Calculated properties

Calculations on CdZn3S2Te2 [R3m, #160] with r²SCANh yield a computed band gap Eg of 0.80 eV.
Calculations on Pb4CdS2Se3 [R-3m, #166] with r²SCAN+SOC yield a computed band gap Eg of 0.34 eV.
With PBEsol+DMFT, we obtain for CrRh3 [Pmmn] a computed band gap Eg of 0.00 eV.
Calculations on In2SSe2 [I41md] (at 2 GPa) with WC yield a computed band gap Eg of 1.39 eV.
Calculations on Pb3SnSeTe2S [Pmm2] (+1.6% biaxial strain in the (001) plane) with LDA (remark: doubtful: the gap is so narrow that the bands may be crossed or inverted) yield a computed band gap Eg of 0.05 eV.
With r²SCAN, we obtain for antiperovskite Ca3SnO [Pm-3m] (-1.5% biaxial strain in the (110) plane) (remark: doubtful: the gap is so narrow that the bands may be crossed or inverted) a computed band gap Eg of 0.03 eV.
With r²SCAN, we obtain for Rb3TaSeTe3 [Cm] (Cm order with 53% unlike pairs) (remark: doubtful: a label or description may not fit the structure that was computed) a computed band gap Eg of 1.75 eV.
With HSE06+D3, we obtain for Sb4TeSe3I4 [P3m1] a computed band gap Eg of 1.53 eV.
With LDA, we obtain for In4AlP3SbAs [Cc] (P1 order with 100% unlike pairs) a computed band gap Eg of 0.19 eV.
Calculations on Sb4Te3 [R-3m, #166] (under uniaxial strain of -4.5% in the [11-20] direction, other dimensions fixed) with HSE06 yield a computed band gap Eg of 0.00 eV.
With GW (G0W0@r²SCAN), we obtain for wurtzite ZnS a computed band gap Eg of 3.76 eV. In the lab, it shows a band gap of 3.91 eV (2H, 2 K, gap at Gamma).
With GGA-PBEsol, we obtain for IrCu5Al [R3m] a computed band gap Eg of 0.00 eV.
Calculations on Cs2Pb2AsP [R3m, #160] with evGW0@r²SCAN yield a computed band gap Eg of 0.64 eV.
With B3PW91, we obtain for SrCa2In2As4 [P-1] (P-1 order) a computed band gap Eg of 1.17 eV.
With HSE06, we obtain for Pb6S2SeTe3 [C2/m, #12] a computed band gap Eg of 1.04 eV.
With r²SCAN, we obtain for In4GaAlN3As3 [Cm] a computed band gap Eg of 0.00 eV.
With HSE06, we obtain for LiBC4N4 [P-43m, #215] a computed band gap Eg of 8.07 eV.
With rev-vdW-DF2, we obtain for PdCoO2 delafossite (+3% shear, axes [1-100] and [0001]) a computed band gap Eg of 0.00 eV. Measurements on unstrained PdCoO2 (R-3m) find a band gap of 0 eV (a metal, no gap).
With r²SCAN+rVV10, we obtain for Ir4AgCu [Amm2, #38] a computed band gap Eg of 0.00 eV.
Calculations on CsRbCaFeH6 [P3m1] with HSE06 yield a computed band gap Eg of 2.22 eV.
Calculations on WFe2Ni [P4/mmm, #123] (+1.6% (001) biaxial strain, out-of-plane dimension fixed) with GGA-PBEsol yield a computed band gap Eg of 0.00 eV.
Calculations on AgCdAlTe3 [Cm] with MS2 yield a computed band gap Eg of 0.77 eV.
Calculations on YCuF6 [R-3m, #166] with r²SCAN0 yield a computed band gap Eg of 4.38 eV.
Calculations on C7H6N4Te3 [P-1, #2] with HSE06+D3 yield a computed band gap Eg of 1.80 eV.